First-principles data

BaMg2H6 (space group No. 123) was studied in AM05+SOC, where its calculated electronic band gap equals 2.31 eV.

chalcopyrite Ga0.5Al0.5As (space group No. 122) was studied in HSE06 hybrid DFT, where its calculated electronic band gap equals 2.08 eV.

Within HSE06 hybrid DFT, BiPO4 (space group Cmcm) (at 4 GPa) is found to have a calculated electronic band gap of 5.16 eV. When BiPO4 (P21/c) is measured, the optical gap is 3.8 eV (from a Tauc plot for an indirect gap, at an unstated temperature, by diffuse reflectance, on a powder).

ordered Mg0.75Zn0.25O (space group No. 65) (biaxially strained by +1% in the (001) plane) was studied in GW (G0W0 from HSE06), where its calculated electronic band gap equals 6.30 eV.

AsH (space group No. 8) was studied in HSE06+D3(BJ), where its calculated electronic band gap equals 0.53 eV.

Within HSE06 hybrid DFT, ordered Mg0.2Cd0.8Se (space group No. 82) is found to have a calculated electronic band gap of 1.88 eV.

Within GFN1-xTB (tight binding), cubic TiS2 (space group Fd-3m) is found to have a calculated electronic band gap of 0.27 eV. In the lab, TiS2 (CdI2 type, P-3m1) shows a band gap of 0.3 eV (single crystal).

Within HISS, ordered Mg0.2Hg0.6Zn0.2Te (space group No. 160) (uniaxial [11-20] strain of -1.2%) is found to have a calculated electronic band gap of 0.83 eV.

Within r2SCAN50, Sc2NiPtSb2 (space group P-4m2) is found to have a calculated electronic band gap of 1.74 eV.

Within HSE06 hybrid DFT, In2Ga2AlAs5 (space group R3m) is found to have a calculated electronic band gap of 0.72 eV.

Within HSE06 hybrid DFT, TiRh2Al3 (space group No. 6) is found to have a calculated electronic band gap of 0.00 eV.

SnTaNbO6 (space group No. 8) (biaxially strained by +0.5% in the (001) plane) was studied in DFT-LDA, where its calculated electronic band gap equals 2.23 eV.